Calculated properties

1. NbCuO3 in C2/m, monoclinic, under biaxial strain of +3% in the (100) plane: PBEsol energy relative to the unstrained cell 6.923 meV/atom, mean in-plane stress, positive in tension 2.711 GPa
2. BaPt2As2 in I4/mmm: SCAN+rVV10 density of states within about 0.2 eV of the Fermi level 0.434 states/eV per atom
3. GeTiO4 in Cmmm, orthorhombic: PBEsol volume 9.9 Å³/atom
4. Cu2CoSnS4 in I-42m: r2SCAN+rVV10 (remark: not the ground state) formation energy -0.52 eV/atom
5. Sr2PtAl in Amm2: PET-MAD-S 1.6 (machine-learned potential) volume 29.4 Å³/atom
6. PtRu in P4/mmm, tetragonal, +6.75% [100]/[001] shear strain: PBEsol+SOC density of states within about 0.2 eV of the Fermi level 1.381 states/eV per atom, mean Fermi velocity 4.509 10⁵ m/s, energy relative to the unstrained cell 43.65 meV/atom, shear stress 14.46 GPa
7. AlAgRu4Mo2 in R-3m, rhombohedral, uniaxial strain ∥ [0001]: -2.4%: r2SCAN density of states within about 0.2 eV of the Fermi level 0.304 states/eV per atom, energy relative to the unstrained cell 8.419 meV/atom, uniaxial stress, positive in tension -8.016 GPa
8. Mg6S2Te3Se in P1: SevenNet-l3i5+D3(BJ) (machine-learned potential) (remark: without LO-TO splitting) highest zone-center phonon frequency 340 cm-1
9. Bi2Co2VTi in P-4m2, tetragonal: PET-OMat-S (machine-learned potential) volume 18.0 Å³/atom
10. GaRhRuZr in F-43m, cubic, +3.38% [110]/[001] shear strain: r2SCAN mean distance to the nearest neighbour 2.665 Å, shortest distance from Zr to its first shell of neighbours 2.675 Å, longest distance from Zr to its first shell of neighbours 2.750 Å
11. BaCa2As2 in P-3m1, on the lattice of BaCa2P2: PBEsol calculated smallest direct gap 1.289 eV
12. BaEu4Li in P4/mmm: r2SCAN transverse speed of sound in a polycrystal 1.255 km/s, elastic Debye temperature 118.3 K
13. HfSeTe in P3m1, trigonal, biaxially strained by +3% in the (0001) plane, cell otherwise fixed: HSE06+D3(BJ) calculated band gap 0.52 eV
14. Y2Si3 in Imm2, orthorhombic: PBEsol phonon-limited resistivity at 300 K 51.3 μΩ cm
15. SnAu2Sb in R-3m, rhombohedral: PBEsol elastic Debye temperature 142.8 K
16. cubic cadmium selenide in F-43m, cubic, under biaxial strain of +2.4% in the (110) plane: PBEsol+D3(BJ) calculated band gap 0.34 eV; vs expt.: unstrained CdSe (zinc blende, F-43m): band gap = 1.71 eV
17. BeHF in I212121, orthorhombic: LAK (remark: doubtful: it includes the strain energy of another functional's geometry) energy of mixing from BeH2 and BeF2 in the I-42d structure 44.42 meV/atom
18. GaAgFr2F6 in Fm-3m, cubic, under biaxial strain of -0.75% in the (111) plane: HSE06 lowest optical phonon at the zone centre (negative if imaginary) 56.79 cm⁻¹
19. Zn2CdSeTe2 in P3m1, trigonal: r2SCAN+D3(BJ) calculated band gap 0.63 eV
20. CaPd7 in Fm-3m: GFN1-xTB (tight binding) longitudinal speed of sound in a polycrystal 4.241 km/s, transverse speed of sound in a polycrystal 1.876 km/s, elastic Debye temperature 252.9 K
21. lutetium tantalate in I-4m2, tetragonal: HSE06+BSE (remark: doubtful) binding energy of the lowest direct exciton 0.558 eV, energy of the lowest bright exciton 3.961 eV, refractive index at 589 nm with excitons 2.187
22. Ba2MgSe2Cl2 in I4/mmm: BLYP (remark: without LO-TO splitting) highest zone-center phonon frequency 246 cm-1
23. InAg2Y3 in P4/mmm, tetragonal: LDA calculated band gap 0.00 eV
24. orthorhombic copper germanate, under biaxial strain of -1% in the (001) plane: r2SCAN+D3(BJ) (remark: not the ground state; without LO-TO splitting) highest zone-center phonon frequency 865 cm-1; vs expt.: unstrained CuGeO3 (Pmma): highest zone-centre phonon = 879 cm⁻¹ (Raman scattering)
25. Bi3SbO2S4 in Cm: GW (G0W0 from r2SCAN) calculated smallest direct gap 2.219 eV
26. GaAl5SbAs5 in P3m1: SevenNet-0 (machine-learned potential) (remark: without LO-TO splitting) highest zone-center phonon frequency 332 cm-1
27. TaFeIrZn in F-43m: r2SCAN (remark: without LO-TO splitting) highest zone-center phonon frequency 245 cm-1
28. BiAgFr2Br2Cl4 in I4/mmm, tetragonal: r2SCAN+D3(BJ)-ATM mean electron effective mass 0.35 m_e
29. SnInHf4N2 in P-6m2, hexagonal: HSE06 formation energy -1.06 eV/atom
30. Pb5Se4Te in R3m, rhombohedral: r2SCANh+SOC calculated band gap 1.14 eV
31. Ge3Si7 in I-4m2, tetragonal: MACE-MPA-0 (machine-learned potential) shear modulus (Hill average) 46.77 GPa, Young's modulus (Hill average) 118.0 GPa, elastic constant C11 154.9 GPa, elastic constant C12 30.84 GPa, elastic constant C13 61.61 GPa, elastic constant C33 124.0 GPa
32. Ga5N2Sb3 in Imm2, orthorhombic: rev-vdW-DF2 (remark: doubtful: it includes the strain energy of another functional's geometry) formation energy -0.08 eV/atom